DFT results

With PBE+D3(BJ), we obtain for zinc blende ZnS (under uniaxial strain of -0.5% in the [111] direction) a volume of 19.4 Å³/atom. Experimentally, unstrained ZnS (F-43m) has a volume of 19.78 Å³/atom (diffraction).